Simulation summary

HfAl3Si (I-4m2) was studied in r2SCAN, where its magnetic moment per atom equals 0.00 Bohr magnetons per atom.
tetragonal MgWRh2 (P4/mmm) was studied in r2SCAN, where its magnetic moment per atom equals 0.00 Bohr magnetons per atom.
AlAsO4 (Cmmm) was studied in r²SCAN+rVV10, where its average volume per atom equals 8.9 Å^3/atom. Experimentally, AlAsO4 (P3121) has a volume of 13.61 Å³/atom (173 K, diffraction).
Within r²SCAN+rVV10, trigonal Mn2RhTe6 (P-31m) is found to have a crystal density of 6.99 g/cm3, a ΔE vs. competing phases of 24 meV atom⁻¹, a cohesive energy (E_coh) of 3.47 eV per atom and a N(EF) of 0.25 per eV per atom.
monoclinic OsNbO4 (P21) was studied in r2SCAN, where its ΔHf equals -2.02 eV per atom.
Within r2SCAN, tetragonal Lu2Ta3ReRu9Sn5 (I-4m2) is found to have a crystal density of 13.07 g/cm3, a ΔE vs. competing phases of 14 meV atom⁻¹, a cohesive energy (E_coh) of 6.12 eV per atom and a N(EF) of 0.03 per eV per atom.
NaAgSc2Se4 (R-3m) was studied in r2SCAN, where its average volume per atom equals 22.5 Å^3/atom.
cubic WSi (Pm-3m) was studied in r2SCAN, where its crystal density equals 12.57 g/cm3, its cohesive energy (E_coh) equals 6.10 eV per atom and its N(EF) equals 1.229 per eV per atom.
rhombohedral MoAuGeP3 (R3m) was studied in r²SCAN+rVV10, where its bulk modulus B0 equals 112 GPa.
Within r²SCAN+U, orthorhombic vanadium sesquioxide (V2O3) (Pbca) is found to have a bulk modulus B0 of 217 GPa. Experiment gives V2O3 (R-3c) a bulk modulus of 173.5 GPa.
Within r2SCAN, monoclinic Cu2NbO4F (C2) is found to have a magnetic moment per atom of 0.00 Bohr magnetons per atom.
calcium ferrite-type NaV2O4 was studied in r²SCAN+U, where its magnetic moment per atom equals 0.43 Bohr magnetons per atom.
Within r2SCAN, brezinaite (Cr3S4) (C2/m) is found to have a crystal density of 3.85 g/cm3, a ΔE vs. competing phases of 37 meV atom⁻¹ and a cohesive energy (E_coh) of 4.17 eV per atom. In the lab, Cr3S4 (C2/m) shows a density of 4.16 g/cm³.
Within r²SCAN+rVV10, triclinic La3As4 (P-1) is found to have an average volume per atom of 28.5 Å^3/atom.
Within HSE06, triclinic Cu3Pd(P2O7)2 (P1) is found to have a calculated electronic band gap of 2.99 eV.
Within r2SCAN, tetragonal Ca2AlVO6 (I41/a) is found to have a magnetic moment per atom of 0.00 Bohr magnetons per atom.
Within r2SCAN, monoclinic SrV3NSe4 (Pm) is found to have a crystal density of 5.05 g/cm3, a ΔE vs. competing phases of 210 meV atom⁻¹, a cohesive energy (E_coh) of 4.59 eV per atom and a N(EF) of 0.23 per eV per atom.
Within G₀W₀@HSE06 with spin-orbit coupling, tetragonal CdSnGe2Te4 (P4/mmm) (start: HSE06) is found to have a G0W0 class margin of 0.01 eV, a signed inversion gap at the G0W0 level (negative when bands are inverted) of -1.00 eV and a persistent inversion energy in the single-shot GW approximation of 0.00 eV.
Within HSE06, rhombohedral Mn3MoO6 (R3) is found to have a maximum on-site magnetic moment of 4.21 μB, a saturation magnetization of 0.00 T and an energy gain of the FM state over the most stable alternative spin configuration of -39 meV per magnetic atom.
orthorhombic In2AlO4 (Cmcm) was studied in r2SCAN, where its average volume per atom equals 13.8 Å^3/atom.
Within r²SCAN+rVV10, tetragonal Ba4Au2BiSb(1 0 1) (P4/mmm) is found to have a surface formation energy of 0.56 J/m^2.
Within BEEF-vdW, Ti3Fe3N (Fd-3m) is found to have an average volume per atom of 12.3 Å^3/atom.
Within G0W0 with the Bethe-Salpeter equation (from r²SCAN), orthorhombic MgBO2F (Pbca) is found to have a lowest direct exciton energy (G0W0+BSE) of 10.09 eV and a calculated Eb of the optical-gap exciton of 0.95 eV.
Within r2SCAN, rhombohedral Cu4ZnO3 (R-3m) is found to have a magnetic moment per atom of 0.00 Bohr magnetons per atom.
Within r2SCAN, trigonal FeAl3N4 (P3m1) is found to have a bulk modulus B0 of 201 GPa.
Within r2SCAN, the (210) surface of V6InGa (P4/mmm) (remark: may be polar) is found to have a surface formation energy of 2.32 J/m^2.
Within the Bethe-Salpeter equation (on r²SCAN's bands, from G0W0's gap), Li3Y2InF12 (C2/c) (gap: G0W0) is found to have a calculated excitation energy of the lowest bright exciton (using the G0W0 quasiparticle gap) of 7.90 eV.
Within r2SCAN, the (221) surface of LiHfPtAl (F-43m) (remark: may be polar) is found to have a surface formation energy of 1.90 J/m^2.
tetragonal FeCoAl2 (P4/mmm) (j: 0.7, double counting: fixed, bands: r2scan, kelvin: 600) was studied in r²SCAN+DMFT at 600 K with J = 0.7 eV and a fixed double counting, paramagnetic, where its DMFT bandgap Eg in the PM phase equals 0.0 eV, its largest screened local moment along one axis from paramagnetic DMFT equals 0.87 μB and its largest DMFT instantaneous on-site magnetic moment (z component) equals 1.75 μB.
Within r²SCAN+U+rVV10, alpha-CrF4 (P42/mnm) is found to have a crystal density of 3.57 g/cm3 and a ΔE vs. competing phases of 10 meV atom⁻¹. Experiment gives CrF4 (amorphous) a density of 2.89 g/cm³.
orthorhombic CoHfO3 (Pnma) was studied in r²SCAN+U, where its ΔHf equals -2.81 eV per atom.
Within r²SCAN+rVV10, tetragonal Fr2SbH (I4mm) is found to have a shear modulus G of 3 GPa and a Young's modulus (Y) of 8 GPa.